MACE-MPA-0 (machine-learned potential) predicts that theta-Al₂O₃ has a volume of 9.7 Å³/atom. When Al2O3 (C2/m) is measured, the volume is 9.37 Å³/atom (diffraction).